Crystal & Space group & Case & Functional & Result & experimental value \\
\hline
monoclinic HfO2 & P21/c & at 7.5 GPa & PBEsol & volume 11.0 Å3/atom & HfO2 (P21/c) at ambient pressure: volume 11.53 Å³/atom (diffraction) \\
ZB InP & - & under biaxial strain of -2% in the (001) plane & PET-OMat-S+D3(BJ) (machine-learned potential) & E(ε) − E(0) 5.556 meV atom⁻¹; average in-plane stress (tensile positive) -1.773 GPa & - \\
Ag2HgTiO4 & P-3m1, trigonal & - & PBEsol & formation energy -0.99 eV per atom & - \\
Cd5HgS3Se3 & Cm & +1% biaxial strain in the (001) plane & PBEsol & distance from Se to its farthest first-shell neighbor 2.651 angstrom; strain component in the direction normal to (001) -1.266 % & - \\
Cs2HgF4 & I4/mmm, tetragonal & - & PBEsol & Hill-averaged shear modulus GH 10.75 GPa; Young's modulus E in the Hill approximation 29.16 GPa; elastic modulus C11 55.19 GPa; elastic modulus C12 15.36 GPa; elastic modulus C13 25.86 GPa & - \\
fluorite-type PtSn2 & Fm-3m & - & PBE & density 10.20 g/cm³; average nearest-neighbor distance 2.838 angstrom; unit-cell parameter a 6.555 angstrom; ⟨dNN⟩ (Pt site, 8-fold coordination) 2.838 angstrom & a = 6.425 Å (fluorite type) \\
HfTiGeSi3 & C2, monoclinic & uniaxially strained by +1% along [100], zero transverse strain & r²SCAN & average DOS within approximately ±0.2 eV of the Fermi level 0.321 states/eV per atom & - \\
WReS3Te & P3m1, trigonal & - & PBE+D3(BJ) & density 8.585 g/cm³; average nearest-neighbor distance 2.455 angstrom; unit-cell parameter a 3.293 angstrom; lattice constant c 12.23 angstrom; ⟨dNN⟩ (W site, 6-fold coordination) 2.567 angstrom & - \\